DFT results

## Y-Mn-Ag compound Y₂MnAg [P4/mmm, No. 123]
r2SCAN results
volume per atom: 23.8 Å³ per atom

## thallium iron fluoride (TlFeF₄) [C2/c, No. 15]
r2SCAN+U results
volume per atom: 15.1 Å³ per atom

## FePd3Pt4 [C2/m]
r2SCAN results
volume per atom: 14.9 Å³ per atom

## Ce1 I2 Sb1 Y1 [P3m1, No. 156]
r2SCAN+rVV10 results
volume per atom: 36.4 Å³ per atom

## YPd3In2 [Pnma]
r2SCAN results
volume per atom: 19.1 Å³ per atom

## Ta-Nb-Sn compound Ta₄NbSn [C2/m, No. 12]
r2SCAN results
volume per atom: 18.6 Å³ per atom

## Ca-Zn-Ga compound CaZn₃Ga [I4mm, No. 107]
r2SCAN results
volume per atom: 18.7 Å³ per atom

## chromium niobium oxide (CrNbO₄) [Pbcn, No. 60]
r2SCAN+U results
volume per atom: 10.6 Å³ per atom

## Fe1 Mg1 O10 Si4 [P4/ncc, No. 130]
r2SCAN+U results
volume per atom: 12.1 Å³ per atom

## rubidium magnesium mercury selenide (Rb₂MgHg₂Se₄) [C2/m, No. 12]
r2SCAN+rVV10 results
volume per atom: 28.5 Å³ per atom

## Lu4 O26 S4 Te4 [P-1, No. 2]
r2SCAN results
volume per atom: 14.6 Å³ per atom
experiment: volume = 14.28 Å³/atom (100 K, diffraction)

## LuNiC2 [Amm2]
r2SCAN results
volume per atom: 11.4 Å³ per atom

## NaLiNbCl6 [P-31c]
r2SCAN+rVV10 results
volume per atom: 23.2 Å³ per atom

## Y-Ru-Cu compound Y₆Ru₂Cu [Immm, No. 71]
r2SCAN results
volume per atom: 25.0 Å³ per atom

## W-Ni-Rh compound WNi₂Rh₆ [C2/m, No. 12]
r2SCAN results
volume per atom: 13.3 Å³ per atom

## C₁₃H₁₈N₆O [P-1, No. 2]
r2SCAN+rVV10 results
volume per atom: 8.5 Å³ per atom

## Ca-Y-Ag compound CaYAg₄ [Cmmm, No. 65]
r2SCAN results
volume per atom: 21.4 Å³ per atom

## sodium strontium tungsten fluoride (Na₂SrWF₈) [Pmmm, No. 47]
r2SCAN+U results
volume per atom: 13.3 Å³ per atom

## NiIrBi6 [C2/m]
r2SCAN+rVV10 results
volume per atom: 27.8 Å³ per atom

## V2Pd6Pt [C2/m]
r2SCAN results
volume per atom: 14.6 Å³ per atom

## Na5AgI6 [C2/m]
r2SCAN+rVV10 results
volume per atom: 31.8 Å³ per atom

## strontium copper cobalt nitride (Sr₂CuCoN₂) [Pmmm, No. 47]
r2SCAN results
volume per atom: 17.1 Å³ per atom

## Sn5SbTe4 [I4/m]
r2SCAN+rVV10 results
volume per atom: 30.8 Å³ per atom

## Ca6PtSb2 [P-62m]
r2SCAN+rVV10 results
volume per atom: 29.2 Å³ per atom

## Sc6Fe5Al7 [P63/mcm]
r2SCAN results
volume per atom: 16.5 Å³ per atom

## Y-Ni-In compound Y₁₂Ni₅In [Immm, No. 71]
r2SCAN results
volume per atom: 24.9 Å³ per atom

## Y-Zn-Al compound Y₃Zn₉Al₂ [Immm, No. 71]
r2SCAN results
volume per atom: 17.7 Å³ per atom

## PbC10N2H8Br2 [C2/m]
r2SCAN+rVV10 results
volume per atom: 13.3 Å³ per atom
experiment: volume = 13.91 Å³/atom (293 K, diffraction)

## Ru3CuAl4 [Pmmm]
r2SCAN results
volume per atom: 13.2 Å³ per atom

## La-Zr-Au-Al compound La₂ZrAu₃Al₄ [P-4m2, No. 115]
r2SCAN results
volume per atom: 21.6 Å³ per atom

## MgSO₄·4H₂O [P2₁/c, No. 14]
r2SCAN+rVV10 results
volume per atom: 8.5 Å³ per atom
experiment: volume = 8.84 Å³/atom (diffraction)

## La2Pd4Al3Sn [P-4m2]
r2SCAN results
volume per atom: 20.4 Å³ per atom